DFT results

trigonal Cl$_6$KMgSb [P312], substitutional germanium on the antimony site (Ge$_{\mathrm{Sb}}$), 25% Ge
functional: HSEsol
calculated maximum gap around the Fermi energy: 2.220 eV
calculated energy gap between occupied and unoccupied states: 1.071 eV
M$_{tot}$ per cell: 1 Bohr magnetons
maximum spin magnetic moment on a single atom: 0.297 Bohr magnetons

PdSe6I2, sheet
functional: HSE12s
calculated maximum gap around the Fermi energy: 2.014 eV
calculated energy gap between occupied and unoccupied states: 2.014 eV

orthorhombic Ca$_2$O$_4$Sn [Imma], substitutional lead on the tin site (Pb$_{\mathrm{Sn}}$), 1 in 4
functional: HSE06
calculated maximum gap around the Fermi energy: 3.335 eV
calculated energy gap between occupied and unoccupied states: 3.335 eV
lab value: undoped Ca2O4Sn (Pbam): band gap = 5.05 eV

CdHg3Zn3Te7 [R3m], neutral Hg-on-Zn antisite (site 2 of 3), 42-atom cell
functional: HSE06
calculated maximum gap around the Fermi energy: 0.660 eV
calculated energy gap between occupied and unoccupied states: 0.660 eV

tetragonal MgN$_2$Sn [I$\bar{4}$2d]
functional: B3LYP
calculated maximum gap around the Fermi energy: 2.581 eV
calculated energy gap between occupied and unoccupied states: 2.581 eV
lab value: MgN2Sn (alloy, Fm-3m): band gap = 2.3 eV

zinc-blende ZnS [F-43m], As substituting for Zn, 1 in 27
functional: PBEsol
remark: doubtful: the moment doesn't fit the electron count, so bands are partly filled on this k-mesh
calculated maximum gap around the Fermi energy: 1.589 eV
calculated energy gap between occupied and unoccupied states: 0.000 eV
lab value: undoped ZnS (zincblende, F-43m): band gap = 3.8 eV (direct)

orthorhombic Hg$_3$Se$_2$Te [Pmm2], neutral selenium-site vacancy (V$_{\mathrm{Se}}$) (site 1 of 3), 24-atom cell
functional: PBE0-1/3
calculated maximum gap around the Fermi energy: 1.084 eV
calculated energy gap between occupied and unoccupied states: 1.084 eV

tetragonal CdMgS$_4$Zn$_2$ [I$\bar{4}$2m], substitutional aluminum on the zinc site (Al$_{\mathrm{Zn}}$), 1 in 8
functional: HSE06
calculated maximum gap around the Fermi energy: 3.034 eV
calculated energy gap between occupied and unoccupied states: 0.000 eV

monoclinic Al$_2$CaO$_4$ [P2$_1$/m], substitutional scandium on the calcium site (Sc$_{\mathrm{Ca}}$), 1 in 4
functional: DD-r²SCANH
calculated maximum gap around the Fermi energy: 5.032 eV
calculated energy gap between occupied and unoccupied states: 3.428 eV
M$_{tot}$ per cell: 1 Bohr magnetons
maximum spin magnetic moment on a single atom: 0.784 Bohr magnetons

MgCd3Te4 [Cm]
functional: HSE06
calculated maximum gap around the Fermi energy: 1.892 eV
calculated energy gap between occupied and unoccupied states: 1.892 eV

Sn3Ge5Se3Te5 [Pm]
functional: HSE06
calculated maximum gap around the Fermi energy: 0.330 eV
calculated energy gap between occupied and unoccupied states: 0.330 eV

InN
functional: TPSSh
calculated maximum gap around the Fermi energy: 0.291 eV
calculated energy gap between occupied and unoccupied states: 0.291 eV
lab value: band gap = 0.69 eV (wurtzite, 298 K)